DFT results

DFT (LDA) gives SrCaZrTiO6 (space group P-42c) (under uniaxial strain of +1% in the [001] direction) a volume per atom of 12.1 Å3/atom.
RPBE+D3 gives B6Sb (space group R-3m) an E_form of -0.01 eV/atom.
PW91 predicts that a sheet of WReS4 has a density of states N(E) averaged over approximately EF ± 0.2 eV of 0.538 states/eV per atom.
revPBE+D3(BJ) predicts that SnGeSSe3 (space group P3m1) (+2% uniaxial strain along [1-100], other dimensions held) (remark: doubtful: it relaxed to a cell whose proportions differ from the given one's by over 8%) has a theoretical electronic band gap of 0.00 eV.
MACE-MPA-0+D3(BJ) (machine-learned potential) gives α-magnesium dichloride (space group R-3m) a volume per atom of 21.9 Å3/atom. As measured, it has a volume of 21.88 Å³/atom (diffraction).
optB88-vdW gives HfTe2 (space group P-3m1) a volume per atom of 31.6 Å3/atom.
DFT-PBEsol predicts that Li2FeNiO4 (space group I-4m2) (-0.8% biaxial strain in the (110) plane) has an out-of-plane strain normal to (110) of 0.437 %.
WC predicts that B2 TiZn (space group Pm-3m) has a volume per atom of 14.8 Å3/atom.
DFT-PBE gives Sn2GePb (space group Pm) an E_form of 0.13 eV/atom.
PET-MAD-S 1.6 (machine-learned potential) gives Ga4AlAs5 (space group R3m) a volume per atom of 22.8 Å3/atom.
AM05 predicts that B2 ruthenium aluminide has a theoretical electronic band gap of 0.00 eV. Measurements on it find a band gap of 0 eV (metallic, no gap).
PBE+D3(BJ) gives CdHg2Zn2S5 (space group Imm2) (+1.5% isotropic strain within the (010) plane) a direction-averaged hole mass mh (harmonic mean) of 0.209 m_e.
PBE+D3(BJ) gives In2Ga2Se3Te (space group P3m1) (+1.2% shear strain between [11-20] and [0001]) a strain energy per atom of 0.116 meV per atom and a shear stress σs of 0.110 GPa.
DFT-PBEsol gives Sr2MnFeO6 (space group P4/mmm) (+1.5% (001) biaxial strain, out-of-plane dimension fixed) (remark: doubtful) a density of states N(E) averaged over approximately EF ± 0.2 eV of 0.254 states/eV per atom, a spin polarisation in the vicinity of the Fermi level of 32.46 % and a strain energy per atom of 5.624 meV per atom.
DFT-PBE gives a sheet of Sb2SeTe2 an E_form of -0.15 eV/atom.
DFT-PBEsol predicts that InAlO3 (space group R3c) (+0.5% isotropic strain within the (11-20) plane) has a CBM effective mass of 0.28 m_e.
DFT-PBEsol predicts that SrZrPd2Bi2 (space group R3m) (+0.5% uniaxial strain along [1-100]) has a strain energy per atom of 0.163 meV per atom and a uniaxial stress (+ tensile, − compressive) of 0.478 GPa.
SevenNet-l3i5 (machine-learned potential) gives MgZnGa4O8 (space group F-43m) an isotropic aggregate VP of 6.884 km s⁻¹, a transverse acoustic velocity vT in polycrystalline form of 3.600 km s⁻¹ and a Debye temperature from elastic wave velocities of 542.4 K.
LAK predicts that a sheet of BiSb5Se2Te7 has a theoretical electronic band gap of 0.89 eV.
r2SCAN+rVV10 predicts that ScGa4AlN6 (space group P3m1) has a theoretical lowest direct bandgap of 2.579 eV.
PW91 predicts that Sn4S3Se (space group R-3m) (at a pressure of 1.5 GPa) has a volume per atom of 25.5 Å3/atom.
DFT (r2SCAN) predicts that Ag4Cu5Sn2Sb (space group Cm) (-4.5% isotropic strain within the (001) plane) has a density of states N(E) averaged over approximately EF ± 0.4 eV of 0.280 states/eV per atom, a strain energy per atom of 21.61 meV per atom and an avg. in-plane stress (+ = tension) of -4.664 GPa.
PET-OMat-S (machine-learned potential) predicts that KInSe2 (space group I-42d) (+1% isotropic strain within the (001) plane) has a volume per atom of 34.6 Å3/atom. As measured, unstrained KInSe2 (C2/c) has a volume of 31.17 Å³/atom (diffraction).
DFT-PBEsol predicts that octalithium plumbate (space group R-3) (-1% isotropic strain within the (11-20) plane) (remark: doubtful) has a direction-averaged hole mass mh (harmonic mean) of 1.487 m_e.